When NaS (P63/mmc) is measured, a = 4.494, c = 10.228 Å (β, Li2O2 type, X-ray diffraction) and the density is 2.05 g/cm³ (β, Li2O2 type).
Task: estimate the GGA-PBEsol result for β-sodium disulfide.
Answer: lattice constant a 4.461 Å, lattice constant c 10.07 Å, density 2.107 g/cm³ and mean distance to the nearest neighbour 2.515 Å

Q: What does r2SCAN meta-GGA give for Hg4S5Sn2Te (P3m1, trigonal) (at 0.5 GPa)?
A: The lattice constant a is 4.037 Å, the lattice constant c is 19.50 Å, the density is 8.007 g/cm³, the mean distance to the nearest neighbour is 2.804 Å, the shortest distance from Sn to its first shell of neighbours is 2.801 Å and the longest distance from Sn to its first shell of neighbours is 3.014 Å.

Q: What does GGA-PBE give for CdHg5Te6 (C2, monoclinic) ((001)-plane biaxial strain: +2%)?
A: The lattice constant a is 22.43 Å, the lattice constant b is 4.931 Å, the lattice constant c is 7.890 Å, the density is 7.511 g/cm³, the mean distance to the nearest neighbour is 2.746 Å and the shortest distance from Cd to its first shell of neighbours is 2.841 Å.

Task: estimate the DFT-LDA result for GeSc2SeTe3 (Imm2, orthorhombic) (-3% [010] uniaxial strain).
Answer: lattice constant a 5.655 Å, lattice constant b 5.563 Å, lattice constant c 11.17 Å, density 5.898 g/cm³, mean distance to the nearest neighbour 2.693 Å and shortest distance from Ge to its first shell of neighbours 2.534 Å

In experiments on CuSe2 (Pnnm), a = 5.025, b = 6.194, c = 3.745 Å (diffraction, on the paper's own axes).
Q: What does GGA-PBEsol give for CuSe2 (Pnnm) (-1.6% biaxial strain in the (001) plane)?
A: The lattice constant a is 4.895 Å, the lattice constant b is 6.014 Å, the lattice constant c is 3.795 Å, the density is 6.585 g/cm³, the mean distance to the nearest neighbour is 2.398 Å and the shortest distance from Se to its first shell of neighbours is 2.356 Å.

Q: What does GGA-PBE give for GeNi2Pd2Si3 (Pm, monoclinic) ((010)-plane biaxial strain: -1.2%)?
A: The lattice constant a is 5.500 Å, the lattice constant b is 3.450 Å, the lattice constant c is 5.916 Å, the density is 7.204 g/cm³, the mean distance to the nearest neighbour is 2.378 Å and the shortest distance from Si to its first shell of neighbours is 2.349 Å.

Q: What does GGA-PBE give for Ag11CuSn4 (Pm) (-3% biaxial strain in the (001) plane)?
A: The lattice constant a is 5.061 Å, the lattice constant b is 4.651 Å, the lattice constant c is 12.77 Å, the density is 9.525 g/cm³, the mean distance to the nearest neighbour is 2.899 Å and the shortest distance from Ag to its first shell of neighbours is 2.847 Å.

Q: What does GGA-PBE give for MoP4TaV2 (P-6m2, hexagonal) ((0001)-plane biaxial strain: -1%)?
A: The lattice constant a is 3.184 Å, the lattice constant c is 25.79 Å, the density is 7.372 g/cm³, the mean distance to the nearest neighbour is 2.420 Å, the shortest distance from Mo to its first shell of neighbours is 2.457 Å and the longest distance from Mo to its first shell of neighbours is 2.458 Å.